Calculated properties

1. ThPtIn (P6̄2m), (101̄0) surface, 19.5 Å thick layer: HSE (remark: doubtful: it includes the strain energy of another functional's geometry) surface energy σ 1.5 J/m2
2. chalcopyrite CuBS₂, Sb incorporated on the Cu sublattice, 1 in every 8 substituted: HISS (remark: doubtful) computed widest DOS gap near the Fermi level EF 1.142 eV; vs expt.: undoped CuBS2 (I-42d): band gap = 3.61 eV (powder, UV-Vis diffuse reflectance)
3. CsNa2Bi (Pmmn), Ge substituting for Bi, 12.5% Ge: GGA-PBEsol electronic density of states near the Fermi level (within about 0.4 eV) 0.446 states/eV per atom
4. RbBaBr3 (Pmmn): HSE (remark: doubtful) reciprocal of the direction-averaged inverse hole effective mass 2.937 m0